Computed values

- powellite (CaMoO4), -1% uniaxial deformation along [001]: DFT-PBEsol (remark: without LO-TO splitting) top zone-centre optical mode 879 1/cm; vs experiment: unstrained CaMoO4 (I41/a): highest zone-centre phonon = 877 cm⁻¹ (Raman spectroscopy)
- cubic AuBaBiSr (F-43m, cubic): DFT-PBEsol (remark: without LO-TO splitting) top zone-centre optical mode 102 1/cm
- post-perovskite GeMgO3 (Cmcm, orthorhombic): DFT-PBEsol (remark: without LO-TO splitting) top zone-centre optical mode 727 1/cm; vs experiment: GeMgO3 (R-3): highest zone-centre phonon = 719 cm⁻¹ (powder, 293 K, Raman spectroscopy)
- CaPd2AsP3 (Imm2): PET-OMat-S (machine-learned potential) (remark: without LO-TO splitting) top zone-centre optical mode 459 1/cm
- triclinic BrGaI2 (P-1, triclinic), pressure: 2 GPa: rVV10 (remark: without LO-TO splitting) top zone-centre optical mode 274 1/cm
- rhombohedral As2Ga2In5P5 (R3m, rhombohedral): hybrid DFT (HSE06) (remark: without LO-TO splitting) top zone-centre optical mode 371 1/cm
- rhombohedral C2O6SrZn (R-3, rhombohedral), under biaxial strain of +0.75% in the (10-10) plane: DFT (r2SCAN) (remark: without LO-TO splitting) top zone-centre optical mode 1419 1/cm
- SrMg2P2 (P-3m1): PET-OMAD-S (machine-learned potential) (remark: without LO-TO splitting) top zone-centre optical mode 308 1/cm
- orthorhombic ordered Sc0.25Al0.75N (Amm2, orthorhombic), pressure: 20 GPa: DFT-PBEsol (remark: without LO-TO splitting) top zone-centre optical mode 793 1/cm
- rhombohedral Ge2S3 (R-3m, rhombohedral): r2SCAN+rVV10 (remark: without LO-TO splitting) top zone-centre optical mode 354 1/cm
- TiCoAl5 (P4/mmm): EAM (force field) (remark: doubtful: it relaxed to a cell whose proportions differ from the given one's by over 8%; without LO-TO splitting) top zone-centre optical mode 301 1/cm
- rhombohedral ordered Cd0.25Zn0.75O (R3m, rhombohedral): SevenNet-l3i5 (machine-learned potential) (remark: without LO-TO splitting) top zone-centre optical mode 547 1/cm
- rhombohedral BeCd3S2Se2 (R3m, rhombohedral), (10-10) in-plane biaxial strain of +1%, no out-of-plane cell relaxation: DFT-PBEsol (remark: without LO-TO splitting) top zone-centre optical mode 575 1/cm
- hexagonal AgCu6Ge (P-6m2, hexagonal): MACE-MPA-0 (machine-learned potential) (remark: without LO-TO splitting) top zone-centre optical mode 215 1/cm
- rhombohedral N2S6V (R3, rhombohedral): r2SCAN+D3(BJ) (remark: without LO-TO splitting) top zone-centre optical mode 772 1/cm
- orthorhombic Hg3MgS2Te2 (Amm2, orthorhombic), cell parameters taken from CdHg3S2Te2: PET-OMAD-S (machine-learned potential) (remark: without LO-TO splitting) top zone-centre optical mode 293 1/cm
- tetragonal CsPSr (P4/nmm, tetragonal): DFT-PBEsol (remark: without LO-TO splitting) top zone-centre optical mode 196 1/cm
- monoclinic MgPb2S4Sn (P2/m, monoclinic), +2.4% uniaxial deformation along [100]: PET-OMat-S (machine-learned potential) (remark: without LO-TO splitting) top zone-centre optical mode 239 1/cm
- orthorhombic As4PdSr3 (Immm, orthorhombic): HSE12s (remark: without LO-TO splitting) top zone-centre optical mode 249 1/cm
- Ba2CrO4 (I4/mmm): DFT (r2SCAN) (remark: without LO-TO splitting) top zone-centre optical mode 481 1/cm
- monoclinic HfMgO5Si (Cc, monoclinic), pressure: 12 GPa: DFT (r2SCAN) (remark: without LO-TO splitting) top zone-centre optical mode 1054 1/cm
- monoclinic AlGaS2Se (Cm, monoclinic), under biaxial strain of +1% in the (100) plane: SG4 (remark: without LO-TO splitting) top zone-centre optical mode 487 1/cm
- In2Ga2AlAs5 (Imm2): DFT (r2SCAN) (remark: without LO-TO splitting) top zone-centre optical mode 356 1/cm
- rhombohedral AgLuSSe (R-3m, rhombohedral): DFT-PBEsol (remark: without LO-TO splitting) top zone-centre optical mode 294 1/cm
- Heusler Co2GeMn, ε = +1.6% along [111], all other strain components zero: DFT-PBEsol (remark: without LO-TO splitting) top zone-centre optical mode 273 1/cm
- rhombohedral BiFeO3 (R3c, rhombohedral), under biaxial strain of -2% in the (0001) plane: DFT-PBEsol (remark: without LO-TO splitting) top zone-centre optical mode 584 1/cm; vs experiment: unstrained BiFeO3 (R3c): highest zone-centre phonon = 598.84 cm⁻¹ (E mode, highest Raman-active mode)
- rhombohedral CaF6Mn (R-3, rhombohedral), -1.5% uniaxial deformation along [0001]: DFT-PBEsol (remark: without LO-TO splitting) top zone-centre optical mode 630 1/cm
- HfTi3Pd2 (P4mm): PET-OMat-S (machine-learned potential) (remark: without LO-TO splitting) top zone-centre optical mode 291 1/cm
- monoclinic HfMg2O4 (C2/m, monoclinic), under biaxial strain of -0.75% in the (100) plane: DFT-PBEsol (remark: without LO-TO splitting) top zone-centre optical mode 723 1/cm
- trigonal Ca2O3Sr (P-3m1, trigonal): DFT (r2SCAN) (remark: without LO-TO splitting) top zone-centre optical mode 503 1/cm
- orthorhombic Al2SSe3Sn2 (Fmm2, orthorhombic), -1.5% uniaxial deformation along [010]: DFT-PBEsol (remark: without LO-TO splitting) top zone-centre optical mode 437 1/cm
- monoclinic BaBiCuSe3 (P21/m, monoclinic): PET-MAD-S 1.6 (machine-learned potential) (remark: without LO-TO splitting) top zone-centre optical mode 179 1/cm